BaSe (barium monoselenide) in Fm$\bar{3}$m, cubic, on the lattice of PbSe by TASK => computed direct band gap 2.828 eV; vs observed: unstrained BaSe (NaCl structure, Fm-3m): smallest direct gap = 3.66 eV (2 K, at X)
In$_2$Ga$_3$As$_5$ in R3m, rhombohedral, -1% biaxial strain in the (0001) plane by PET-OMat-S (machine-learned potential) => ΔE vs. the undeformed cell 1.968 meV/atom, average in-plane stress (σ$_{xx}$ + σ$_{yy}$)/2 (tensile > 0) -1.222 GPa
xenotime YPO4 in I41/amd by HSE06@PBE => computed direct band gap 8.116 eV; vs observed: optical gap = 8.55 eV (powder, 7 K, exciton peak in VUV luminescence excitation spectrum)
fluorite-type PtAl2 in Fm-3m by DFT (PBE) => V/N 17.5 Å3/atom; vs observed: volume = 17.20 Å³/atom (diffraction)
TiSi$_2$O$_6$ in C2, monoclinic, +2% biaxial strain in the (100) plane, other dimensions held by DFT (r2SCAN) => computed direct band gap 4.797 eV
Ga3AlN3P in P3m1 by PET-MAD-S 1.6 (machine-learned potential) (remark: without LO-TO splitting) => ω$_{max}$(Γ) 779 cm⁻¹
GeSi$_3$C$_3$Sn in Cm, monoclinic, +1.5% biaxial strain in the (001) plane by DFT (PBEsol) => V/N 14.2 Å3/atom
In$_3$GaTe$_2$Se$_2$ in C2, monoclinic by DFT (r2SCAN) => shortest In–neighbor distance in the first coordination shell 2.619 Å, longest center-to-vertex distance in the In coordination polyhedron 4.552 Å
PtPdF$_8$ in C2, monoclinic, -1% uniaxial strain along [100] by DFT (PBEsol) (remark: doubtful) => hole effective mass (harmonic mean over directions) 3.434 m₀
CuInSn in Amm2 by DFT (r2SCAN) => heat of formation 0.11 eV atom⁻¹
ZnSnO$_3$ (zinc tin trioxide) in R32, rhombohedral, -3.6% biaxial strain in the (0001) plane by DFT (PBE) => strain along the (0001) plane normal 3.139 %
VNbCP in R3m, rhombohedral by DFT (PBE) => V/N 12.6 Å3/atom
GaAl$_6$P$_7$ in I$\bar{4}$m2, tetragonal by PET-OMat-S+D3(BJ) (machine-learned potential) => heat of formation -0.55 eV atom⁻¹
Ti$_3$VO$_8$ in C222, orthorhombic by PET-OMat-S (machine-learned potential) => min. optical phonon freq. at Γ (imag. as negative) -329.2 cm⁻¹
PdAuSn$_4$Sb$_4$ in C222, orthorhombic by DFT (PBE) => computed band-gap energy 0.00 eV
beta-PtO2 in Pnnm, +2.4% biaxial strain in the (001) plane, other dimensions held by DFT (PBE) => ΔE vs. the undeformed cell 15.58 meV/atom, average in-plane stress (σ$_{xx}$ + σ$_{yy}$)/2 (tensile > 0) 9.340 GPa